ordered Mg0.5Zn0.5Cl2 [Cmmm] / GGA-PBE / average volume per atom 22 Å³/atom
ZnFeNiO4 [Imma], -1% biaxial strain in the (100) plane / GGA-PBE / average volume per atom 10 Å³/atom
TiWO5 [Pmc21] / PET-OMat-S (machine-learned potential) / average volume per atom 17 Å³/atom
wurtzite GaAs / GGA-PBE / average volume per atom 24 Å³/atom; vs lab value: GaAs (F-43m): volume = 22.59 Å³/atom (diffraction)
Li2Au3Cl6 [C2/m], under an applied pressure of 4.5 GPa / MACE-MPA-0 (machine-learned potential) / average volume per atom 20 Å³/atom
ordered In0.6Ga0.4P [R3m] / GGA-PBEsol / average volume per atom 23 Å³/atom
WMo3S6Se2 [Cm], under biaxial strain of +3% in the (100) plane / PET-OMAD-S+D3(BJ) (machine-learned potential) / average volume per atom 18 Å³/atom
In2GaAlN4 [P3m1] / GFN1-xTB (tight binding) / average volume per atom 15 Å³/atom
ordered Cs0.5Rb0.5Cl4 [Pc] / LDA / average volume per atom 27 Å³/atom
VSi5C6 [P-4m2], at 2.5 GPa / PET-OMat-S (machine-learned potential) / average volume per atom 11 Å³/atom
ordered Sn0.125Si0.875C [P3m1] / GFN1-xTB (tight binding) / average volume per atom 12 Å³/atom
GeSiO4 [Cmmm], -2% uniaxial strain along [001] / PBE+D3(BJ) / average volume per atom 9 Å³/atom
ordered Sn0.25Si0.75 [P3m1], under an applied pressure of 2 GPa / PET-OMat-S (machine-learned potential) / average volume per atom 23 Å³/atom
Sr2HfMnO6 [P4/mmm], +4.5% [100] uniaxial strain / SevenNet-l3i5 (machine-learned potential) (remark: not the ground state) / average volume per atom 13 Å³/atom
Ti [P6/mmm] / GGA-PBEsol / average volume per atom 16 Å³/atom; vs lab value: Ti (P63/mmc): volume = 17.64 Å³/atom (diffraction)
TiAl2 [P-3m1] / SevenNet-0 (machine-learned potential) / average volume per atom 16 Å³/atom; vs lab value: TiAl2 (Cmmm): volume = 16.09 Å³/atom (diffraction)
NiMn2SnO6 [R3] / MACE-MPA-0 (machine-learned potential) / average volume per atom 11 Å³/atom
ZrSi2O6 [C222] / rigid-ion Morse (force field) / average volume per atom 18 Å³/atom
SrPbAsI [Pmm2] / LDA / average volume per atom 43 Å³/atom
ordered Mg0.125Zn0.875S [P3m1], under biaxial strain of +2% in the (0001) plane / MACE-MPA-0 (machine-learned potential) / average volume per atom 21 Å³/atom
Pt2Mo-type VNi2 [Immm], -1.5% biaxial strain in the (100) plane / LDA / average volume per atom 10 Å³/atom; vs lab value: unstrained VNi2 (Immm): volume = 11.57 Å³/atom (diffraction)
Sr2CaMoO6 [Fm-3m] / GGA-PBE / average volume per atom 14 Å³/atom; vs lab value: Sr2CaMoO6 (P21/c): volume = 13.79 Å³/atom (diffraction)
alpha-Ga2O3 [R-3c] / GGA-PBEsol / average volume per atom 10 Å³/atom; vs lab value: Ga2O3 (C2/m): volume = 10.44 Å³/atom (273 K, diffraction)
W2Co2CS [Pmn21], +2% [010] uniaxial strain / GGA-PBE / average volume per atom 11 Å³/atom
ordered Hf0.5Ti0.5Ge [Pmma] / GGA-PBE / average volume per atom 18 Å³/atom
Cs4RhCuC4 [P-3m1] / GGA-PBEsol / average volume per atom 28 Å³/atom
YGaO3 [R32] / GGA-PBE / average volume per atom 12 Å³/atom
Nb5P6 [P63/mcm] / r²SCAN / average volume per atom 17 Å³/atom
cubic BiFeO3 / MACE-MPA-0 (machine-learned potential) / average volume per atom 12 Å³/atom; vs lab value: BiFeO3 (R3c): volume = 12.46 Å³/atom (298 K, diffraction)
LiV2O4 [Fd-3m], -3% uniaxial strain along [001] / CHGNet 0.3.0 (machine-learned potential) / average volume per atom 11 Å³/atom; vs lab value: unstrained LiV2O4 (Fd-3m): volume = 10.00 Å³/atom (295 K, diffraction)
CdSb4 [P21/c] / PET-MAD-S 1.6 (machine-learned potential) / average volume per atom 33 Å³/atom
alpha-CuGaO2 / r²SCAN / average volume per atom 11 Å³/atom; vs lab value: volume = 11.32 Å³/atom (diffraction)